Simulation summary

Sc2TeSe (#160) was studied in PET-OMat-S (machine-learned potential), where its bulk modulus equals 72 GPa.
Hg2CuLa (#63) was studied in DFT-r2SCAN, where its density equals 10.64 g/cm³, its mean distance to the nearest neighbour equals 2.941 Å, its lattice constant a equals 6.563 Å, its lattice constant b equals 12.36 Å and its lattice constant c equals 4.644 Å.
FeAlAgCuS4 (#3) (2 + 2 superlattice) was studied in PBEsol+DMFT (remark: not the ground state), where its calculated band gap equals 0.00 eV.
Within DFT-PBEsol, HfGeO4 (#141) is found to have an energy of formation of -2.72 eV per atom.
ReTe2 (#194) was studied in DFT (LDA), where its density of states within about 0.4 eV of the Fermi level equals 0.757 states/eV per atom.
Within BLYP, Zr2Co2Ni (Immm) (remark: doubtful: it includes the strain energy of another functional's geometry) is found to have an energy of formation of -0.34 eV per atom.
Within DFT-HSE06, Mg2PN3 (#36) is found to have a calculated band gap of 5.10 eV. As measured, Mg2PN3 (Cmc21) has a band gap of 5.0 eV (powder, diffuse reflectance).
Within PET-OMat-S (machine-learned potential), CdAuSc (#123) is found to have a volume of 20.1 Å³ per atom.
Sn4RbCs3Sb4 (#8) was studied in DFT-r2SCAN, where its hole mass (harmonic mean over directions) equals 0.264 m_e.
InHf2C (#166) was studied in DFT-HSE06, where its density of states within about 0.4 eV of the Fermi level equals 0.200 states/eV per atom.
Within DFT-PBEsol, TaMo3 (Fm-3m) is found to have a density of states within about 0.4 eV of the Fermi level of 0.499 states/eV per atom.
NbTaBi2O8 (#3) (1 + 1 superlattice) was studied in MACE-MPA-0 (machine-learned potential), where its shear modulus (Hill average) equals 44.42 GPa, its Young's modulus (Hill average) equals 115.2 GPa, its highest zone-centre vibration of the computed cell equals 720.4 cm⁻¹, its Poisson's ratio (Hill average) equals 0.296, its longitudinal speed of sound in a polycrystal equals 4.337 km/s and its transverse speed of sound in a polycrystal equals 2.333 km/s.
GeScBiS2Te2 (#44) (1 + 1 superlattice) was studied in WC (remark: doubtful: it includes the strain energy of another functional's geometry), where its energy of formation equals -0.56 eV per atom.
Within M08-HX, IrSnS (P21/c) is found to have a calculated band gap of 3.27 eV.
Within TPSS, GaAlTe3 (#44) (1 + 1 superlattice) is found to have a mean electron mass of 0.35 electron masses.
TaBiO4 (#13) was studied in DFT-PBEsol, where its volume equals 13.2 Å³ per atom. Experimentally, TaBiO4 (Pnna) has a volume of 13.72 Å³/atom (diffraction).